Crystal	Space group	Case	Theory	Remark	Result	experimental value
InGaAl2Sb4	P3m1	-	HSE06	-	theoretical band gap Eg 0.5 eV	-
tetragonal Ca3Ge8La	P-4m2	+0.5% equibiaxial strain in (100)	r2SCAN	-	cell volume per atom 24 Å³/atom	-
rhombohedral Hf3N8Sn3	R3	-	PBEsol	-	stiffness matrix element C33 194.3 GPa; stiffness matrix element C44 29.64 GPa; νH 0.385; polycrystalline longitudinal elastic wave velocity vl 4.359 km/s; speed of sound (shear waves, polycrystal) 1.884 km/s; Debye temperature (elastic) 256.2 K	-
antifluorite potassium hexabromorhenate(IV)	Fm-3m	+2.4% equibiaxial strain in (001)	r2SCAN	not the ground state	largest atomic spin magnetic moment 2.519 μB; strain-induced change in total energy 2.026 meV/atom; avg. in-plane stress (+ = tension) 0.415 GPa	-
HfMo2ReS8	P3m1	-	LDA	-	theoretical band gap Eg 0.0 eV	-
ZnTe	F-43m	-	rSCAN	-	cell volume per atom 28 Å³/atom	volume 28.22 Å³/atom (diffraction)
Fe3Co2Mn	P-3m1	+1.5% biaxial strain in the (0001) plane	PBE	-	near-Fermi-level density of states (DOS, window half-width ≈ 0.2 eV) 0.905 states/eV per atom; spin polarization near the Fermi level 34.76 %; largest atomic spin magnetic moment 2.588 μB	-
monoclinic Nb3O8Ta	C2/m	uniaxial strain ε = +2% along [100]	PBE	-	theoretical band gap Eg 0.0 eV	-
Ag6AsPO8	P23	at 16 GPa	SCAN	doubtful	near-Fermi-level density of states (DOS, window half-width ≈ 0.4 eV) 0.044 states/eV per atom	-
cubic titanium orthosilicate	F-43m	-	BLYP	-	νH 0.389; polycrystalline longitudinal elastic wave velocity vl 8.786 km/s; speed of sound (shear waves, polycrystal) 3.739 km/s; Debye temperature (elastic) 452.8 K	-
tin(IV) selenide	-	freestanding sheet	PBE	-	ionisation energy 6.1 eV	-
CdI2-type hafnium disulphide	-	-	PBE+D3(BJ)	-	effective mass of electrons 0.55 m₀	-